DFT results

We ran r2SCAN+rVV10 on a sheet of Tl5InS4 [C2/m] (1 layer) and found that its cleaving energy is 0.44 J/m^2.
When a neutral Sb vacancy in In4P3Sb [R3m] (32-atom cell) is calculated with HISS (remark: doubtful), the M<sub>tot</sub> per cell is 0.500 Bohr magnetons and the largest on-site spin moment is 0.050 Bohr magnetons.
We ran DFT-HSE06 on the (001) NbV<sub>2</sub>Ga<sub>2</sub> surface [C2/m] (4.8 Å slab) and found that its electronic density of states near the Fermi level (within about 0.2 eV) is 0.396 states/eV per atom, its spin polarisation near the Fermi level is 1.41 % and its largest on-site spin moment is 2.412 Bohr magnetons.
When the (0001) MgNiO<sub>3</sub> surface [R-3] (4.5 Å slab) is calculated with DFT-HSE06, the calculated direct band gap is 3.363 eV.
When Sc<sub>4</sub>Ta<sub>2</sub>BC<sub>3</sub> [P1] is calculated with DFT-r2SCAN, the E<sub>form</sub> is -0.66 eV/atom.
We ran HSE06+D3(BJ) on a neutral Se-on-S antisite (SeS) (next to 3 Ga) in In<sub>2</sub>Ga<sub>2</sub>SSe<sub>3</sub> [Pm] (supercell of 32 atoms) and found that its calculated maximum gap around the Fermi energy is 1.504 eV and its calculated gap between the highest occupied and lowest unoccupied levels is 1.504 eV.
When a Te substitutional on S (TeS) in CdHg<sub>2</sub>SSe<sub>2</sub> [Cm] (1 of 6 replaced) is calculated with DFT-r2SCAN, the ΔE<sub>sub</sub> is 0.46 eV.
When Zr<sub>3</sub>SnN [Cmcm] is calculated with N12, the electronic density of states near the Fermi level (within about 0.4 eV) is 0.504 states/eV per atom.
We ran SevenNet-l3i5 (machine-learned potential) on Au<sub>3</sub>Sn<sub>3</sub>Bi [R-3] (remark: doubtful: it relaxed to a cell whose proportions differ from the given one's by over 8%) and found that its bulk modulus B<sub>0</sub> is 51 GPa.
We ran r2SCAN+D3(BJ) on WSnS4 [C2/m] and found that its electronic density of states near the Fermi level (within about 0.4 eV) is 0.309 states/eV per atom.
We ran DFT-r2SCAN on the (100) LaIr<sub>2</sub>GaGe surface [P4/nmm] (12.6 Å slab) and found that its work function is 3.77 eV.
We ran DFT-PBEsol on an Al substitutional on Ni (AlNi) in MnFeCoNi [I-4m2] (x_Al = 20%) (remark: doubtful) and found that its a-axis length is 3.488 Å, its cell parameter along the c axis is 6.998 Å, its average distance from the impurity site to the 12 nearest atoms is 2.517 Å and its per-atom volume change ΔV/V<sub>0</sub> is 2.730 %.
When Zn<sub>2</sub>WO<sub>4</sub> [C2/c] is calculated with DD-r2SCANH, the calculated maximum gap around the Fermi energy is 2.166 eV and the calculated gap between the highest occupied and lowest unoccupied levels is 2.166 eV.
When a Mn substitutional on Cd (MnCd) in CdCN<sub>2</sub> (cadmium cyanamide) [R-3m] (1 of 13 replaced) is calculated with GAM, the M<sub>tot</sub> per cell is 5 Bohr magnetons and the largest on-site spin moment is 4.522 Bohr magnetons.
We ran DFT (LDA) on the (001) surface of Sc2SbSe [Pnma] (20.2 Å film) and found that its work function is 2.59 eV.
We ran TM on a Ga substitutional on Al (GaAl) in ScNiAl [P31m] (1 of 9 replaced) (remark: doubtful: it includes the strain energy of another functional's geometry) and found that its ΔE<sub>sub</sub> is -0.25 eV.
We ran DFT-r2SCAN on Ag<sub>2</sub>ClF<sub>2</sub> [Fddd] and found that its E<sub>form</sub> is -1.04 eV/atom.
We ran HSE06+D3 on a nanosheet of Sr<sub>2</sub>TeBr<sub>2</sub> [R-3m] (1 monolayer) and found that its VBM depth below vacuum is 6.40 eV.
We ran HISS+SOC on the (100) surface of Nb3Ni5Sb5 [C2] (4.6 Å film) and found that its work function is 4.56 eV.
We ran DFT-r2SCAN on Ga substituting for Ge (8-fold site) in Y2Pt4InGe3 [C222] (1 in 9) and found that its electronic density of states near the Fermi level (within about 0.4 eV) is 0.511 states/eV per atom.
When tetragonal Ni2ErGe2 [I4/mmm, tetragonal] is calculated with PBEsol+DMFT, the largest long-lived d-shell local moment in the paramagnetic state is 0.088 Bohr magnetons, the highest instantaneous on-site magnetic moment of the d electrons is 0.989 Bohr magnetons and the ratio of the quasiparticle effective mass to the band mass is 1.218.
We ran DFT-HSE06 on the (0001) Ru<sub>2</sub>IrO<sub>6</sub> surface [P-3m1] (8.2 Å slab) and found that its electronic density of states near the Fermi level (within about 0.2 eV) is 0.128 states/eV per atom.
We ran B3LYP on SrSnO<sub>3</sub> (strontium stannate) [Imma] and found that its calculated maximum gap around the Fermi energy is 3.745 eV and its calculated gap between the highest occupied and lowest unoccupied levels is 3.745 eV. Experiment gives SrSnO3 (Pnma) a band gap of 4.1 eV.
We ran DFT-PBEsol on a neutral In-on-Bi antisite (InBi) (site 1 of 2) in Ni<sub>2</sub>InBi [P-6m2] (36-atom simulation cell, with respect to the elemental phases) and found that its E<sub>form</sub> is -0.37 eV.